Calculated properties

Task: estimate the mBEEF result for Pt2 S10 Sn2 Ti1 (space group P3m1, trigonal).
Answer: calculated smallest direct gap 0.472 eV

Task: estimate the DFT (PBEsol) result for B2 Ge1 Hg1 O6 (space group R-3, rhombohedral) ((11-20)-plane biaxial strain: -0.75%).
Answer: calculated smallest direct gap 2.315 eV

Task: estimate the DD-RSH-CAM result for tetragonal strontium hafnate (space group I4/mcm, tetragonal).
Answer: calculated smallest direct gap 6.864 eV
Experiment gives SrHfO3 (Pnma) a band gap of 6.1 eV (film, spectroscopic ellipsometry).

Q: What does PBEsol+SOC give for Cl1 O3 Rb1 U1 (space group P2_1/m, monoclinic)?
A: The calculated smallest direct gap is 1.374 eV.

Task: estimate the evGW0@PBEsol result for Bi2 Se9 Y4 (space group P-1, triclinic) (lattice fixed to that of Bi2Sb4Se9).
Answer: calculated smallest direct gap 2.583 eV

Q: What does hybrid DFT (HSE06) give for Br4 Nb1 O1 Tl1 (space group C2, monoclinic)?
A: The calculated smallest direct gap is 2.123 eV.

Q: What does DFT (LDA) give for In4 S1 Se3 (space group P3m1, trigonal)?
A: The calculated smallest direct gap is 0.259 eV.

Q: What does GW (G0W0 from r2SCAN) give for Ge2 Sb1 Sc1 Te5 (space group P3m1, trigonal) ((0001) in-plane biaxial strain of +2%, no out-of-plane cell relaxation)?
A: The calculated smallest direct gap is 0.726 eV.

Task: estimate the r2SCAN+rVV10 result for F6 N1 O2 P1 (space group C2/m, monoclinic).
Answer: calculated smallest direct gap 3.933 eV

Q: What does r2SCAN+D3(BJ) give for S1 Se2 (space group P1, triclinic) ((001)-plane biaxial strain: -3.6%)?
A: The calculated smallest direct gap is 1.403 eV.

Q: What does DFT (LDA) give for xenon difluoride (XeF2) (space group I4/mmm, tetragonal)?
A: The calculated smallest direct gap is 2.209 eV.

Q: What does r2SCAN+D3(BJ) give for Ga1 In2 S1 Se2 (space group P3m1, trigonal)?
A: The calculated smallest direct gap is 0.982 eV.

Q: What does DD-RSH-CAM give for Bi2 O6 Sr1 (space group P-31m, trigonal) (P = 2.5 GPa)?
A: The calculated smallest direct gap is 4.245 eV.

Task: estimate the HSE06+D3(BJ) result for Ga1 Si1 Te3 (space group C2/m, monoclinic).
Answer: calculated smallest direct gap 0.822 eV

Task: estimate the WC result for benitoite-type BaSi4O9.
Answer: calculated smallest direct gap 4.639 eV

Task: estimate the DFT (PBEsol) result for Cs4CuAuAs2 (space group C2/m) (on the lattice of Cs4CuAgAs2).
Answer: calculated smallest direct gap 0.910 eV